Simulation summary

We ran r2SCAN+rVV10 on BiCdO2Cl [P21/m] and found that its volume is 18.5 Å³ per atom. When it is measured, the volume is 18.65 Å³/atom (293 K, diffraction).
We ran rev-vdW-DF2 on rutile MnF2 [P42/mnm] and found that its volume is 13.2 Å³ per atom. In the lab, MnF2 (P42/mnm) shows a volume of 13.10 Å³/atom (diffraction).
We ran optB88-vdW on rocksalt zirconium monocarbide [Fm-3m] and found that its volume is 13.1 Å³ per atom. When it is measured, the volume is 12.98 Å³/atom (298 K, diffraction).
When B6P [R-3m] is calculated with r2SCAN+D3, the volume is 8.6 Å³ per atom.
We ran r2SCAN0 on Heusler Co2TiSi and found that its volume is 11.8 Å³ per atom.
When BaSrTi2O6 [Fm-3m] is calculated with revPBE+D3, the volume is 12.4 Å³ per atom.
We ran revPBE+D3 on Zr2Co [I4/mcm] and found that its volume is 17.4 Å³ per atom. In the lab, it shows a volume of 18.62 Å³/atom (diffraction).
We ran vdW-DF2 on D024 HfPd3 [P63/mmc] and found that its volume is 17.5 Å³ per atom. In the lab, HfPd3 (P63/mmc) shows a volume of 15.57 Å³/atom (diffraction).
When Sm4GaSbS9 [Aea2] is calculated with vdW-DF2, the volume is 25.1 Å³ per atom. As measured, Sm4GaSbS9 (Aea2) has a volume of 22.52 Å³/atom (293 K, diffraction).
When AgTe [Pnma] is calculated with PBE0, the volume is 26.9 Å³ per atom. As measured, it has a volume of 25.74 Å³/atom (diffraction).
When Ni2TiAl [Fm-3m] is calculated with BEEF-vdW, the volume is 12.9 Å³ per atom.
We ran vdW-DF-cx on K3Cu3Th2S7 [Cmcm] and found that its volume is 23.0 Å³ per atom. As measured, K3Cu3Th2S7 (Pbcn) has a volume of 23.32 Å³/atom (273 K, diffraction).
When boron carbide [Cm] is calculated with BLYP, the volume is 7.4 Å³ per atom.
When In4Se3 [Pnnm] is calculated with HSE06+D3, the volume is 26.5 Å³ per atom.
When TmAu2 [I4/mmm] is calculated with rVV10, the volume is 21.1 Å³ per atom. Experimentally, it has a volume of 19.69 Å³/atom (diffraction).
We ran GGA-PBEsol on hexagonal cerous oxide and found that its volume is 14.8 Å³ per atom. In the lab, Ce2O3 (P321) shows a volume of 15.80 Å³/atom (diffraction).
When zircon-type LuVO4 [I41/amd] is calculated with DFT-LDA, the volume is 12.2 Å³ per atom. As measured, LuVO4 (I41/amd) has a volume of 12.80 Å³/atom (298 K, diffraction).
We ran BEEF-vdW on CdCl2-type cobalt dichloride [R-3m] and found that its volume is 22.7 Å³ per atom. Measurements on it find a volume of 21.09 Å³/atom (diffraction).
When roquesite (copper indium sulfide) is calculated with LAK, the volume is 22.3 Å³ per atom. As measured, it has a volume of 21.04 Å³/atom (diffraction).
When TmAu3 [Pmmn] is calculated with optB88-vdW, the volume is 19.6 Å³ per atom. Experimentally, it has a volume of 18.83 Å³/atom (diffraction).
We ran revPBE+D3 on In2BP3O12 [P6_3/m] and found that its volume is 12.7 Å³ per atom. As measured, it has a volume of 12.42 Å³/atom (293 K, diffraction).
We ran r²SCAN on Dy2S3 [Pnma] and found that its volume is 21.4 Å³ per atom. Experimentally, it has a volume of 21.38 Å³/atom (diffraction).
When δ-yttrium dihydride is calculated with vdW-DF2, the volume is 12.3 Å³ per atom. Experiment gives it a volume of 11.71 Å³/atom (diffraction).
When LuNi [Pnma] is calculated with AM05, the volume is 18.0 Å³ per atom.